Computed values

| Compound | Symmetry | System | Method | Remark | Result | expt. |
|---|---|---|---|---|---|---|
| ZrTeSe4 | P2/m | - | SCAN+rVV10 | - | 50th-percentile optical transition energy 2.666 eV | - |
| rocksalt ScN | Fm-3m | Re at the Sc position, 1 in 16 | HSE | - | calculated energy of the lowest unoccupied state relative to the highest occupied state 0.000 eV; total spin moment per cell 2 Bohr magnetons; maximum site-projected spin moment 1.736 Bohr magnetons | - |
| Mo3TaCN3 | P3m1 | - | vdW-DF3-opt2 | - | density of states N(E) averaged over approximately EF ± 0.4 eV 0.339 states/eV per atom | - |
| KNaSn2Cl6 | R3 | neutral Na-on-Sn antisite (6-fold site), 30-atom cell | HSE | - | calculated max. energy gap near EF 2.402 eV; calculated energy of the lowest unoccupied state relative to the highest occupied state 0.984 eV; total spin moment per cell 1 Bohr magnetons; maximum site-projected spin moment 0.294 Bohr magnetons | - |
| BiZnK2Cs2Sb | R3m | - | GGA-PBEsol | - | longitudinal wave speed cL in a polycrystal 2.233 km s⁻¹; polycrystalline shear wave velocity 1.236 km s⁻¹; θD from the mean sound velocity 113.8 K | - |
| Bi2UO6(11-20) surface | P-3m1 | 5.8 Å film | PBEsol+U | - | E_vac − E_VBM 6.15 eV | - |
| PbZrCa2O6 | R3 | neutral Pb interstitial, 40-atom cell | HSE | - | calculated max. energy gap near EF 2.059 eV; calculated energy of the lowest unoccupied state relative to the highest occupied state 2.059 eV | - |
| AlNdH6(11-20) surface | R-3m | 6.3 Å film | v2-sregTM | - | electron affinity (EA) 4.06 eV | - |
| MnLiPO5 | P-1 | neutral missing O atom (site 4 of 5), 32-atom cell, from the pure elements | r²SCAN | - | energy of formation 2.80 eV | - |
| Si4C | C2 | neutral missing Si atom (site 2 of 5), 40-atom cell | r²SCAN | - | maximum change in position of a host atom 0.563 angstrom | - |
| CsRbV2N4 | F-43m | - | PET-OMAD-S (machine-learned potential) | - | shear modulus (VRH average) 38.26 GPa; polycrystalline Young's modulus (Hill) 102.9 GPa; stiffness matrix element C11 142.6 GPa; stiffness matrix element C12 95.11 GPa; stiffness matrix element C44 52.70 GPa; Poisson's ratio νH in the Hill approximation 0.345 | - |
| Pt3SnZrSe10 | P3m1 | Bi at the Se position (site 7 of 10), 1 in 30 | PET-MAD-S 1.6 (machine-learned potential) | doubtful: it includes the strain energy of another functional's geometry | ΔE_sub 0.36 eV | - |
| tetradymite-type Bi2Te2Se | R-3m | Sb substituting for Bi, 1 in 14 | optB88-vdW | - | ΔE_sub 0.35 eV | - |
| GaV3C | Cmcm | B at the C position, 1 in 6 | r²SCAN+SOC | - | density of states N(E) averaged over approximately EF ± 0.4 eV 0.640 states/eV per atom | - |
| Ta3Ru4Al | R-3m | - | GGA-PBEsol | - | formation energy per atom -0.49 eV atom⁻¹ | - |
| AgCr4MnSe8 | I-4m2 | As substituting for Se (next to 3 Cr and 1 Mn), 1 in 16 | TM | - | density of states N(E) averaged over approximately EF ± 0.4 eV 0.278 states/eV per atom; DOS spin polarization near EF 76.68 %; total spin moment per cell 31 Bohr magnetons; maximum site-projected spin moment 4.146 Bohr magnetons | - |
| Nb3TiC2N2(100) surface | I4/mmm | 8.8 Å film | r²SCAN | - | E_vac − EF 3.31 eV | - |
| Fe4Mn | R-3m | Cu at the Mn position, 1 in 7 | HSE | - | density of states N(E) averaged over approximately EF ± 0.4 eV 0.392 states/eV per atom; DOS spin polarization near EF -57.56 %; total spin moment per cell 97.94 Bohr magnetons; maximum site-projected spin moment 3.552 Bohr magnetons | - |
| Ni6Pd2N(111) surface | Fm-3m | 4.2 Å film | PBEsol+DMFT | - | maximum dynamically screened moment of a d shell in the paramagnetic state 0.518 Bohr magnetons; maximum equal-time d-shell moment 1.071 Bohr magnetons; quasiparticle mass enhancement 2.917 | - |
| Al2Co | P4/mmm | Zn at the Al position, 1 in 16 | r²SCAN | - | cell length a 4.085 angstrom; c 2.624 angstrom; mean dopant–neighbour distance over the 10 closest atoms 2.647 angstrom; atomic volume change ΔΩ/Ω0 -0.161 % | - |
| Hf2SSe3 | Pmn21 | - | HSE06+D3 | - | calculated minimum direct band gap 1.353 eV; orientationally averaged effective hole mass (harmonic average) 0.293 m_0 | Hf2SSe3 (alloy, P-3m1): band gap = 1.35 eV (300 K, optical absorption edge) |
| VMoW2O8(100) surface | Cmm2 | 10.2 Å film | r²SCAN | doubtful: differences from other cells or methods may come from unequal k-meshes, smearings or other settings | maximum site-projected spin moment 1.380 Bohr magnetons | - |
| Sn3Rh4Sb | Pm | neutral missing Sb atom, 32-atom cell | r²SCAN+SOC | - | density of states N(E) averaged over approximately EF ± 0.4 eV 0.442 states/eV per atom | - |
| SnCuAg2Se4 | I-4 | - | r²SCAN+D3(BJ) | - | density of states N(E) averaged over approximately EF ± 0.2 eV 0.630 states/eV per atom | - |